Crystal & Space group & Case & expt. & Functional & Remark & Result \\
\hline
Cr5Mo4 & I4/mmm & neutral vacant Mo site (Va_Mo), periodic cell with 27 atoms & - & DFT (LDA) & - & D(E) averaged from about 0.4 eV below to about 0.4 eV above EF 0.850 states/eV per atom \\
TaSn2TiS8 & - & neutral vacant S site (Va_S) (next to 1 Sn and 2 Ta) in a sheet, periodic cell with 36 atoms & - & DFT (LDA) & doubtful & work function φ 5.70 eV \\
Zr2TeSe & Pmc21 & - & - & DFT-PBEsol & doubtful: the cell and its end members may not have kept one structure & enthalpy of mixing ΔH_mix from the Pnma end members ZrTe and ZrSe 71.12 meV per atom \\
FePd3 & I4/mmm & - & FePd3 (Pm-3m): saturation moment per atom = 1.1 μB (magnetic induction) & BLYP & - & magnetization M 1.00 μB/atom \\
Ba2PN3 & Cmcm & - & - & DFT (r2SCAN) & doubtful & heat of formation -1.07 eV per atom \\
IrSF & P3m1 & - & - & MS2 & - & electron effective mass m* 1.26 m0 \\
La2Cu3Ga & Fmmm & Pd substituting for Cu (site 2 of 2), 16.7% Pd & - & rev-vdW-DF2 & - & D(E) averaged from about 0.4 eV below to about 0.4 eV above EF 0.788 states/eV per atom \\
Hf3S5Te & P31m & freestanding sheet, 2-layer & - & HSE06+D3 & - & electron affinity χ 4.81 eV \\
CrPd14Te & P4/mmm & neutral Te-on-Pd antisite (site 3 of 5), 32-atom cell & - & rMS-RPBEl & doubtful & net spin magnetic moment per cell 6.246 μ_B \\
MoZr2Si2 & P4/mbm & In on the Si site (In_Si), substituted fraction x = 1/12 & - & r²SCAN+SOC & - & substitution energy 2.37 eV \\
Rh9La3B2Ge & P-3m1 & C on the B site (C_B), 16.7% C doping & - & DFT (r2SCAN) & - & lattice constant a 6.146 Å; cell parameter along the c axis 7.621 Å; average nearest-neighbor distance at the 6-coordinate dopant site 2.046 Å; relative change in volume per atom -0.143 % \\
Pd3CrTi4 & P4/mmm & (110) slab, thickness t = 10.3 Å & - & DFT-PBEsol & - & surface energy σ 2.08 J m-2 \\
Cu2CaSi & P63/mmc & Pt on the Cu site (Pt_Cu), substituted fraction x = 1/16 & - & DFT-PBEsol & - & D(E) averaged from about 0.4 eV below to about 0.4 eV above EF 0.364 states/eV per atom \\
Al2Ru & Fddd & - & band gap = 0.3 eV (polycrystal, 95% dense, Arrhenius fit of resistivity above 500 K) & hybrid DFT (HSE06) & - & calculated band-gap energy 0.61 eV \\
BaSi4O9 & P-6c2 & Br on the O site (Br_O) (2-fold site), substituted fraction x = 1/18 & - & optB86b-vdW & - & net spin magnetic moment per cell 1 μ_B; maximum atom-resolved spin moment 0.191 μ_B \\
Ba3Cu4P4 & P-3m1 & neutral B interstitial, 33-atom cell & - & DFT (LDA) & - & D(E) averaged from about 0.4 eV below to about 0.4 eV above EF 0.317 states/eV per atom \\
IrCa2B & R3m & neutral vacant B site (Va_B), 28-atom supercell, referenced to the pure elements & - & vdW-DF & doubtful: it includes the strain energy of another functional's geometry & defect formation enthalpy ΔHf 1.21 eV \\
GaPdSc & - & thin (001)-oriented layer, thickness t ≈ 8 Å & - & DFT-PBEsol & - & lattice constant a 4.353 Å; b-axis lattice constant 6.194 Å; nearest-neighbor distance averaged over all atoms 2.557 Å; vertical distance between the top and bottom atoms 6.380 Å \\
AgMo6 & Fmmm & (010) slab, thickness t = 10.9 Å & - & DFT-PBEsol & - & work function φ 4.65 eV \\
Ga3FeLa3Ge2 & P-62m & - & - & hybrid DFT (HSE06) & - & D(E) averaged from about 0.2 eV below to about 0.2 eV above EF 0.280 states/eV per atom \\
SrPt2Cd4 & P42/mnm & Ir substituting for Pt, 1 in 8 & - & hybrid DFT (HSE06) & - & substitution energy 1.55 eV \\
TaPt8 & I4/mmm & - & - & PET-OMAD-S (machine-learned potential) & - & heat of formation -0.44 eV per atom \\
Hf3GeO8 & P2/m & neutral H interstitial, 24-atom cell, from the pure elements & - & SevenNet-0 (machine-learned potential) & - & defect formation enthalpy ΔHf 0.72 eV \\
SnPt3La2 & P63/mmc & Al on the Sn site (Al_Sn), substituted fraction x = 1/6 & - & hybrid DFT (HSE06) & doubtful: it includes the strain energy of another functional's geometry & substitution energy -0.14 eV \\